Computed values

Within HSE06@PBE, orthorhombic Mo2 Se3 Te1 (Pmm2) ((010) plane strained biaxially by -1.5%) is found to have a calculated band-gap energy of 1.1 eV. In the lab, Mo2 Se3 Te1 (alloy, P63/mmc) shows an optical gap of 1.42 eV (1 layer, photoluminescence peak).
Within PET-OMat-S (machine-learned potential), a two-dimensional (2D) nanosheet of Hf1 S2 Se2 Sn1 is found to have an E_f of -0.8 eV/atom.